Within r2SCAN+rVV10, the (110) surface of ordered K1.5Na0.5SnS3 (space group No. 12) is found to have a surface formation energy of 0.39 J/m².

Within r2SCAN, EuZn7V16O48 (space group No. 12) is found to have a ρ of 4.49 g cm⁻³, a decomposition energy (negative if stable) of 13 meV/atom and a cohesive energy Ec of 5.49 eV atom⁻¹.

The (001) surface of PdCu47Ge6 (space group No. 1) was studied in the study of adsorption in HSE06 (starting from r2SCAN's structures), where its CO adsorption energy (HSE06) equals -0.51 eV.

Within r2SCAN, the (0001) surface of Hf5As2N4 (space group No. 166) is found to have a WF of 5.19 eV.

Sc16CdGe11 (space group No. 81) was studied in r2SCAN, where its bulk elastic modulus equals 85 GPa.

Within r2SCAN, Li2PtGa (space group No. 216) is found to have a ΔEf of -0.69 eV atom⁻¹.

ordered Hf0.2Ti0.8Ni3 (space group No. 83) was studied in BEEF-vdW, where its computed bandgap equals 0.00 eV.

Cu17AlP9 (space group No. 119) was studied in r2SCAN, where its ΔEf equals -0.14 eV atom⁻¹.

Within a learned potential, on slabs that it relaxed and DFT didn't, RbCuTe (space group No. 129) is found to have an average surface energy of the equilibrium crystal shape from slabs relaxed with a machine-learned potential rather than DFT of 0.21 J/m², a surface area share of the dominant form in the equilibrium morphology (slabs relaxed by ML potential, not DFT) of 58 %, a Wulff shape flatness (MLIP-relaxed slabs, no DFT relaxation) of 1.53, an elongation of the Wulff construction from slabs optimized with a machine learning interatomic potential but not with DFT of 1 and a Wulff shape sphericity (MLIP-relaxed slabs, no DFT relaxation) of 0.87.

B2 iron monosilicide was studied in PBEsol, where its ΔEf equals -0.62 eV atom⁻¹. In experiments on FeSi (P213), the formation enthalpy is -78.5 kJ/mol (at 298 K, by metal solution calorimetry).

Within r2SCAN, ordered Cs0.5Li0.5BC7 (space group No. 51) is found to have a ρ of 2.52 g cm⁻³, a decomposition energy (negative if stable) of 10 meV/atom, a cohesive energy Ec of 6.87 eV atom⁻¹ and a DOS at EF of 0.02 per eV per atom.

Within r2SCAN+rVV10, the (3-1-21) surface of Tl6Ti2O7 (space group No. 148) is found to have a surface formation energy of 0.46 J/m².

Within r2SCAN+rVV10, against HSE06's band edges, N_O in Ge2B2O5 (space group No. 15) (remark: relaxed again to an a axis 10% shorter than its try's) is found to have an EA − EV of 2.23 eV and a depth of the deepest N level of 2.23 eV.

BiSeI (space group P321) was studied in rev-vdW-DF2, where its magnetic moment per atom equals 0.00 μB/atom.

LaAgSe (space group Pnma) was studied in r2SCAN, where its V/N equals 27.0 Å3/atom.

V4Ir (space group No. 87) was studied in r2SCAN, where its ρ equals 9.95 g cm⁻³, its cohesive energy Ec equals 5.59 eV atom⁻¹ and its DOS at EF equals 0.57 per eV per atom.

Within r2SCAN, NdZnAsO (space group No. 129) is found to have a ρ of 6.77 g cm⁻³ and a decomposition energy (negative if stable) of -92 meV/atom.

The (111) surface of Pt3AgSn6 (space group No. 139) was studied in r2SCAN, where its surface formation energy equals 0.53 J/m².

Within r2SCAN, CuBeAlO3 (space group No. 166) is found to have a ρ of 4.63 g cm⁻³, a decomposition energy (negative if stable) of 6 meV/atom and a cohesive energy Ec of 5.81 eV atom⁻¹.

ZnBe3Se4 (space group No. 156) was studied in HSE06, where its magnetic moment per atom equals 0.00 μB/atom.

Within HSE06, Bi4PdO5(SO4)2 (space group P-4) is found to have a computed bandgap of 2.23 eV.

Within r2SCAN, Ni12Ga4N3 (space group No. 229) is found to have a magnetic moment per atom of 0.00 μB/atom.

Within r2SCAN+rVV10, ordered BeTe0.5Se0.5 (space group No. 29) is found to have a ΔEf of -0.67 eV atom⁻¹.

Within r2SCAN, lithium tantalate (space group No. 2) is found to have a V/N of 11.6 Å3/atom. In experiments on LiTaO3 (R3c), the volume is 10.57 Å³/atom (293 K, diffraction).